Calculated properties

r²SCAN+rVV10 predicts that Fe substituting for Al (site 7 of 7) in Al13Os4 [P-1] (1 in 26) has an electronic DOS in a window of about ±0.4 eV centered on the Fermi energy of 0.276 states/eV per atom, a spin polarization around the Fermi energy of -3.66 %, a total spin moment ms of the cell of 4.017 Bohr magnetons and a maximum spin magnetic moment on a single atom of 2.858 Bohr magnetons. SevenNet-0 (machine-learned potential) predicts that an In_Sn center in zinc-blende SnGe (1 in 16) has a substitution energy E_sub of 0.0 eV. PBE predicts that a Te_I center (4-fold site) in CsI3 [Pnma] (8.33% Te) has a calculated energy separation between the highest filled and lowest empty states of 0.182 eV. PBE predicts that a (010)-oriented Cd3SSeTe surface [Imm2] (8.9 Å film) has an ionization potential of 5.4 eV. Experimentally, MoSSe (P3m1) has an optical gap of 1.78 eV (film, 1 layer, 0 K, photoluminescence of the neutral exciton). HSE06 gives a neutral Se vacancy in 2H-MoSSe [P63mc] (24-atom cell) a calculated maximum bandgap in the neighbourhood of the Fermi energy of 0.715 eV and a calculated energy separation between the highest filled and lowest empty states of 0.715 eV. PBE predicts that Ga2Ge2O7 [C2/c] has a lowest q = 0 optical phonon frequency ν_opt (minus sign if imaginary) of 80.90 cm^-1. PBE predicts that a film, in (100) orientation, of In3PAsSb (about 9 Å thick ({100} on the underlying tetragonal axes), with Bi for the outermost As) has a mean distance to the closest neighbouring atom of 2.669 angstrom, a height difference Δz between the highest and lowest atoms of 8.159 angstrom and a distance from a substituent to the closest unsubstituted atom of the slab of 2.875 angstrom. r²SCAN predicts that a (010)-oriented Ti3CrCN3 surface [Cm] (7.5 Å film) (remark: doubtful: it includes the strain energy of another functional's geometry) has a surface energy σ of 3.2 J m-2. PBE gives a Mg_Al center (site 2 of 2) in InGaAl2O6 [R3] (1 in 8) a substitution energy E_sub of 3.0 eV. PET-OMat-S (machine-learned potential) predicts that the (110) surface of NaBi [P4/mmm] (12.0 Å film) has a surface energy σ of 0.3 J m-2. PBEsol gives a (001)-oriented Ta2TiC3 surface [Immm] (14.0 Å film) a surface energy σ of 4.0 J m-2. PBE gives a (110)-oriented In2TeS surface [Pmn2_1] (7.8 Å film) a calculated energy band gap of 0.8 eV. PBE predicts that the (001) surface of Ni3Sn2 [Pnma] (16.4 Å film) has a WF of 4.6 eV. Experimentally, Pd3P (Pnma) has a volume of 14.35 Å³/atom (diffraction). r²SCAN predicts that cementite-type Pd3P has an atomic volume of 15 A^3/atom. rigid-ion Morse (force field) predicts that ScAlO3 [R-3] has a lowest q = 0 optical phonon frequency ν_opt (minus sign if imaginary) of 239.1 cm^-1. PET-OMAD-S (machine-learned potential) gives a neutral S-on-Se antisite in Pb2SSe [P3m1] (36-atom cell, from the pure elements) an energy of formation of -0.1 eV. PBEsol predicts that Pd substituting for Hf in HfTiO4 [P-421m] (1 in 4) has a lattice parameter along the a axis of 4.673 angstrom, a c lattice constant of 6.121 angstrom, an avg. dopant–NN distance (6 neighbors) of 2.006 angstrom and a relative change in volume per atom of -1.766 %. HSEsol gives a (010)-oriented In2ScAlN4 surface [Cm] (6.9 Å film) a calculated minimum vertical band gap of 2.214 eV. LDA gives an atomically thin sheet of FeI2 [P-3m1] (2 layers) (remark: not the ground state) a magnetization M of 1.3 μB per atom. PBE gives Hf3SiO8 [C2/m] an atomic volume of 11 A^3/atom. PET-OMAD-S+D3(BJ) (machine-learned potential) predicts that Hf2ZrS6 [C2/m] has a lowest q = 0 optical phonon frequency ν_opt (minus sign if imaginary) of 58.76 cm^-1. PBE gives a (100)-oriented InAgTe2 surface [P-42_1m] (3.7 Å film) a mean distance to the closest neighbouring atom of 2.734 angstrom, a z_max − z_min of the slab's atomic positions of 2.833 angstrom and a minimum interatomic distance of 2.647 angstrom. r²SCAN+rVV10 gives the (100) surface of epsilon-Ag3Sn [Pmmn] (9.6 Å film) (remark: doubtful: it includes the strain energy of another functional's geometry) a surface energy σ of 0.9 J m-2. LDA gives a neutral C vacancy in 2H-SiC [P63mc] (under -0.75% of biaxial strain in the (0001) plane, 48-atom cell, Si-rich) (remark: doubtful: it includes the strain energy of another functional's geometry) an energy of formation of 4.3 eV. PBE predicts that a (100)-oriented KMnP surface [P4/nmm] (5.7 Å film) (remark: not the ground state) has a magnetization M of 0.8 μB per atom. PBEsol gives the (001) surface of BeHg2Zn [P21] (18.8 Å film) a surface energy σ of 0.3 J m-2. HSE06 predicts that Sn2SiGeO8 [Immm] has a calculated energy band gap of 3.3 eV. GFN1-xTB (tight binding) predicts that WMo3S6Se2 [P3m1] (remark: doubtful: it relaxed to a cell whose proportions differ from the given one's by over 8%) has a calculated maximum bandgap in the neighbourhood of the Fermi energy of 0.311 eV and a calculated energy separation between the highest filled and lowest empty states of 0.311 eV. PBEsol gives a Cl_Se center in MgPbSSe [R3m] (14.3% Cl) a lattice parameter along the a axis of 3.930 angstrom, a c lattice constant of 20.45 angstrom, an avg. dopant–NN distance (6 neighbors) of 2.940 angstrom and a relative change in volume per atom of -0.413 %. PBEsol predicts that N substituting for P (next to 1 Ga and 3 In) in InGaPSb [P3m1] (1 in 8) has a substitution energy E_sub of 1.1 eV. Experimentally, SiO2 (amorphous) has an electron affinity of 0.9 eV (298 K). PBE predicts that a (100)-oriented rutile-type SiO2 surface (8.5 Å film) has an electron affinity of 4.1 eV. LDA predicts that a (010)-oriented Cd2ZnSTe2 surface [Cm] (8.8 Å film) has an electron affinity of 4.3 eV.